Calculated properties

beta-MgPd<sub>3</sub> [Pm-3m] was studied in DFT (LDA), where its atomic volume equals 14.4 Å³ per atom.
A sheet of ScSbTe3 was studied in DFT-PBE, where its nearest-neighbor distance averaged over all atoms equals 2.935 Å, its thickness d from the bottommost to the topmost atom equals 7.247 Å, its lattice parameter a equals 4.205 Å, its length of lattice vector b equals 7.347 Å and its ⟨d⟩ from the Sc site to its 6 NNs equals 2.973 Å.
Within PET-OMat-S (machine-learned potential), VSe [Fm-3m] (started as R-3m) (remark: not the ground state) is found to have a formation energy from the elements of -0.33 eV per atom.
Within DFT-r2SCAN, rhombohedral Ir<sub>4</sub>FeCrGe<sub>2</sub> [R-3m] is found to have a net spin moment of 1.00 μ_B/atom.
YNi2B2C [I4/mmm] (-2% uniaxial strain along [001]) was studied in MACE-MPA-0 (machine-learned potential), where its strain energy per atom equals 2.859 meV atom⁻¹ and its uniaxial stress (+ tensile, − compressive) equals -4.199 GPa.
Within DFT-PBE, KIn2CP [P4mm] (-1.5% biaxial strain in the (110) plane) is found to have an atomic volume of 25.6 Å³ per atom.
tetragonal In<sub>2</sub>SbBi [P4mm] (+2.25% uniaxial strain along [100], other dimensions held) was studied in PBE+D3(BJ), where its nearest-neighbor distance averaged over all atoms equals 3.062 Å, its minimum first-shell distance around Sb equals 3.044 Å and its maximum first-shell bond length around antimony equals 3.058 Å.
Within DFT-PBEsol, monoclinic NbHf<sub>3</sub>N<sub>4</sub> [C2/m] (-1.2% biaxial strain in the (010) plane) is found to have an atomic volume of 11.0 Å³ per atom.
AlCu2InO4 [P-3m1] (-1.6% biaxial strain in the (0001) plane) was studied in DFT-PBEsol, where its strain perpendicular to the (0001) plane equals 0.794 %.
Within SevenNet-l3i5 (machine-learned potential), orthorhombic Bi<sub>4</sub>Cu<sub>7</sub>Mn [Amm2] (remark: doubtful: it relaxed to a cell whose proportions differ from the given one's by over 8%) is found to have a G<sub>H</sub> of 15.05 GPa and a Hill-averaged Young's modulus of 42.42 GPa.
tetragonal TaPb<sub>2</sub>LaO<sub>6</sub> [P4/mmm] was studied in DFT-PBE, where its atomic volume equals 16.6 Å³ per atom.
Within DFT-PBEsol, Ti [Fm-3m] is found to have a DOS within ~0.2 eV of E<sub>F</sub> of 1.650 states/eV per atom, an average v<sub>F</sub> of 3.559 10⁵ m/s, a G<sub>H</sub> of 37.45 GPa, a Hill-averaged Young's modulus of 101.3 GPa, a second-order elastic constant C<sub>11</sub> of 140.0 GPa and a second-order elastic constant C<sub>12</sub> of 102.4 GPa. In the lab, Ti (P63/mmc) shows a Young's modulus of 107 GPa (>99% pure). In the lab, Ti (α, P63/mmc) shows a shear modulus of 45.6 GPa.
hexagonal ordered In<sub>0.5</sub>Ga<sub>0.5</sub>S [P6<sub>3</sub>mc] (+3% biaxial strain in the (0001) plane, other dimensions held) was studied in PBE+D3(BJ), where its effective mass of electrons equals 0.14 m_e.
Within DFT-PBEsol, La4B2N5 [C2/m] (+1.6% uniaxial strain along [100]) is found to have a maximum first-shell bond length around lanthanum of 3.006 Å and an average transverse strain of -0.429 %.
Within DFT-PBEsol, rhombohedral Al<sub>4</sub>Ni<sub>3</sub>Pt [R3] (+1% uniaxial strain along [0001]) is found to have an atomic volume of 12.7 Å³ per atom.
Within DFT-PBEsol, tetragonal ordered NaCl<sub>0.8</sub>Br<sub>0.2</sub> [I4/mmm] (on the lattice of Ag5Cl4Br) (remark: without LO-TO splitting) is found to have a highest phonon wavenumber at q = 0 (without LO–TO splitting) of 254 cm⁻¹.
tetragonal ZrFe<sub>2</sub>Si<sub>2</sub> [I4/mmm] (-2.4% biaxial strain in the (001) plane) was studied in rev-vdW-DF2, where its calculated E<sub>g</sub> equals 0.00 eV.
Within DFT-PBEsol, trigonal Al<sub>6</sub>N<sub>5</sub>P [P3m1] is found to have a mass per unit volume of 3.097 g/cm3, a nearest-neighbor distance averaged over all atoms of 1.933 Å, a lattice parameter a of 3.203 Å, a c-axis lattice parameter of 15.86 Å and a mean radius of the first coordination shell around the aluminum site of 1.923 Å.
Within PET-MAD-S 1.6 (machine-learned potential), trigonal Zn<sub>2</sub>GeGa<sub>5</sub> [P3m1] (remark: without LO-TO splitting) is found to have a highest phonon wavenumber at q = 0 (without LO–TO splitting) of 249 cm⁻¹.
Within DFT-PBEsol, LiMg14SbO16 [P4/mmm] (+1.5% biaxial strain in the (110) plane, other dimensions held) is found to have a strain energy per atom of 4.662 meV atom⁻¹ and an avg. in-plane stress (+ = tension) of 5.327 GPa.
orthorhombic SnHf<sub>3</sub>O<sub>8</sub> [C222] was studied in DFT-PBEsol, where its atomic volume equals 13.8 Å³ per atom.
An isolated sheet of GaS was studied in GLLB-SC, where its effective mass of electrons equals 0.37 m_e.
Within MACE-MPA-0 (machine-learned potential), cubic CdAu<sub>2</sub>Y [Fm-3m] (on the lattice of YAu2In) is found to have a frequency of the lowest Γ-point optical mode (negative values denote imaginary frequencies) of 57.54 cm⁻¹.
goethite (HFeO<sub>2</sub>) was studied in WC, where its maximum local spin moment equals 3.616 μB. In the lab, it shows an ordered moment of 3.8 μB (powder, for Fe, quoted from Bocquet and Kennedy).